Computed values

the germanium-on-GaInAs₂ stack (cation-first sequence, GaInAs₂ strain: −1%) was studied in PBEsol, where its magnitude of the lattice strain in the barrier layer equals 2.46 %.

Within VASP (LDA), the Cd recoil in GaP under +2% strain is found to have a threshold displacement energy (TDE) of 8.52 eV, a Frenkel pair energy of 4.46 eV, a return barrier of 0.216 eV and a relaxation volume of the defect pair of -2.10 Å^3.

La2CuNbO6 [P21/c] was studied in HSE06, where its calculated smallest valence-to-conduction band separation at the same k-point equals 2.73 eV.

Within our DFT code (r²SCAN), 4H-SiC with aluminum and nitrogen doping concentrations of 10^20.2 and 10^19 cm^-3, respectively, grown at 1600 °C and anion share 0.7 is found to have a decimal logarithm of the hole number density per cubic centimetre of 19.71, an acceptor ionisation energy of 0.160 eV, a log10 of the compensating charge density in cm⁻³ of 18.06 and a supersaturation Δμ of 0.134 eV.

Zr₂TlPbP [P3m1, No. 156] was studied in r²SCAN+rVV10, where its volume equals 23 Å^3/atom.

Na2Zn(SeO4)2·2H2O [P-1] was studied in r2SCAN, where its net spin moment equals 0.0 μB per atom.

Within r2SCAN, Li₃LaAs₂ [P-3m1, No. 164] is found to have a ρ of 4.44 g/cm^3, an E_compound − E_competing phases of -19 meV per atom and a cohesion energy of 3.58 eV atom⁻¹.

KAgCa₂Cl₆ [Cmcm, No. 63] (element: Ag, temperature: 600, vacancies: 0) was studied in PET-MAD, by classical dynamics (remark: an upper limit), where its log10 of the Ag tracer diffusivity D* (or its upper limit) from 600 K MD simulations of the pristine crystal with a universal ML force field equals -5.85 cm²/s and its base-10 logarithm of the silver ionic conductivity (or its upper limit) in the pristine crystal at 600 K from molecular dynamics with a universal interatomic potential equals -1.82 S/cm.

calcite-type gallium orthoborate was studied in r²SCAN+rVV10, where its volume equals 9 Å^3/atom. Measurements on it find a volume of 8.53 Å³/atom (100 K, diffraction).

TiTcAl₂ [P4/mmm, No. 123] was studied in PBEsol, where its ρ equals 5.65 g/cm^3 and its density of states at the Fermi level equals 0.68 per eV per atom.

Within RPBE, the (10-13) surface of NdPt₂Sn [P6₃/mmc, No. 194] (remark: relaxed again to a volume 9% larger than its try's) is found to have an E_ads of CH₃ (RPBE) of 0.52 eV.

Within r²SCAN+rVV10, Li₃MgAlTe₂Se₂ [Pnma, No. 62] is found to have a ρ of 3.73 g/cm^3 and a cohesion energy of 3.45 eV atom⁻¹.

LaClF₂ [Cmcm, No. 63] was studied in r2SCAN, where its volume equals 19 Å^3/atom.

The (211) surface of B2 CaPd was studied in PBE, where its WF equals 3.0 eV.

Within r²SCAN+rVV10, TlBi(PO₄)₂ [I-4, No. 82] is found to have a ρ of 7.44 g/cm^3, an E_compound − E_competing phases of 36 meV per atom and a cohesion energy of 4.84 eV atom⁻¹.

The (211) surface of A15 Ta₃Sn was studied in r2SCAN, where its WF equals 4.0 eV.